DFT results

| Crystal | Space group | System | observed | Method | Remark | Result |
|---|---|---|---|---|---|---|
| wurtzite boron phosphide | P6₃mc | +6.75% shear strain between [1-100] and [11-20] | - | GFN1-xTB (tight binding) | - | hole effective mass (harmonic mean over directions) 0.304 m0; strain-induced change in total energy 24.20 meV atom⁻¹; shear stress τ 9.580 GPa |
| Ga₄In₂S₃Se₂Te | Cm | +1.5% shear strain between [010] and [001] | - | rev-vdW-DF2 | - | electron effective mass m* 0.21 m0 |
| BeCd6Te7 | R3 | - | - | hybrid DFT (HSE06) | - | computed bandgap energy 1.79 eV |
| Au₆HfPd | C2/m | C2/m order with 83% unlike pairs | - | DFT (r2SCAN) | - | ΔE_f -0.27 eV per atom |
| O₆ScTaZr | P-31c | - | - | DFT-PBEsol | - | hole effective mass (harmonic mean over directions) 1.093 m0; Voigt–Reuss–Hill shear modulus 87.22 GPa; VRH Young's modulus 224.5 GPa; C11 350.7 GPa; C12 165.6 GPa |
| Fe3Co4Mn3 | P3m1 | - | - | HSEsol | - | computed bandgap energy 0.00 eV |
| BeMgSe₂ | I-42d | - | - | DFT (r2SCAN) | - | lattice parameter along the a axis 5.640 angstrom; cell parameter along the c axis 10.72 angstrom; calculated density 3.724 g/cc; mean NN distance 2.337 angstrom |
| F₅Ni₂ | C2/c | - | - | DFT-PBEsol | - | density of states within about 0.4 eV of the Fermi energy 0.535 states/eV per atom; near-E_F spin polarization 13.16 %; maximum site-projected spin moment 1.230 μB |
| LaMnSn₂Ti | I-4m2 | - | - | DFT-PBEsol | doubtful | lattice parameter along the a axis 4.293 angstrom; cell parameter along the c axis 12.30 angstrom; calculated density 7.019 g/cc; mean NN distance 2.833 angstrom |
| AlTa₄W₅ | P4/mmm | - | - | PET-OMAD-S (machine-learned potential) | - | compression modulus 229 GPa |
| CoSn₅U | P4/mmm | - | - | PET-OMat-S (machine-learned potential) | - | lowest zone-center optical phonon frequency (negative if imaginary) 53.22 cm-1 |
| Ba4Bi2S | I4/mmm | - | - | MACE-MPA-0+D3(BJ) (machine-learned potential) | - | Voigt–Reuss–Hill shear modulus 14.42 GPa; VRH Young's modulus 36.76 GPa; Voigt-Reuss-Hill Poisson ratio ν_VRH 0.275; longitudinal wave velocity of the polycrystalline aggregate 2.935 km/s; transverse sound velocity v_t of the polycrystalline aggregate 1.636 km/s; Debye temperature from elastic wave velocities 153.6 K |
| HfMgPtZn | P4₂/mmc | +2.4% biaxial strain in the (001) plane | - | r2SCAN+rVV10 | - | volume 17.0 Å³/atom |
| SiV | Fm-3m | - | - | RPA@r2SCAN | - | ΔE_f 0.08 eV per atom |
| WC2 | R-3m | - | - | optB86b-vdW | - | volume 8.6 Å³/atom |
| TiSiC2 | R3m | - | - | r2SCAN+rVV10 | - | ΔE_f 0.36 eV per atom |
| Co₃Ni | P-6m2 | - | - | PET-OMat-S (machine-learned potential) | - | ΔE_f 0.00 eV per atom |
| CdHg₃MgSe₅ | C222₁ | - | - | MACE-MPA-0 (machine-learned potential) | - | transverse sound velocity v_t of the polycrystalline aggregate 1.470 km/s; Debye temperature from elastic wave velocities 158.1 K |
| GaIn3AlN5 | R3m | -2.25% uniaxial strain along [11-20] | - | GFN1-xTB (tight binding) | - | volume 15.2 Å³/atom |
| BeCdHgSe₃ | P3m1 | - | - | DFT-PBEsol | - | C33 114.0 GPa; C44 17.43 GPa; Voigt-Reuss-Hill Poisson ratio ν_VRH 0.354; longitudinal wave velocity of the polycrystalline aggregate 3.556 km/s; transverse sound velocity v_t of the polycrystalline aggregate 1.688 km/s; Debye temperature from elastic wave velocities 194.6 K |
| RbCuC2 | P42/mmc | - | volume = 25.13 Å³/atom (diffraction) | r2SCAN+rVV10 | - | volume 24.2 Å³/atom |
| Al₅Cu₂Ni₂Pt | P4mm | - | - | MS1 | - | ΔE_f -0.60 eV per atom |
| Al₂C₃Hf₂ | C2/m | - | - | MACE-MPA-0 (machine-learned potential) | - | Voigt–Reuss–Hill shear modulus 113.6 GPa; VRH Young's modulus 281.1 GPa; Voigt-Reuss-Hill Poisson ratio ν_VRH 0.238; longitudinal wave velocity of the polycrystalline aggregate 6.299 km/s; transverse sound velocity v_t of the polycrystalline aggregate 3.695 km/s; Debye temperature from elastic wave velocities 522.0 K |
| Nb₅V₂ | I4/mmm | -2.4% biaxial strain in the (001) plane | - | DFT (r2SCAN) | - | lattice parameter along the a axis 3.148 angstrom; cell parameter along the c axis 23.07 angstrom; calculated density 8.230 g/cc; mean NN distance 2.741 angstrom; minimum first-shell coordination distance d_min of V 2.629 angstrom; maximum distance from V to its first-shell neighbors 3.338 angstrom |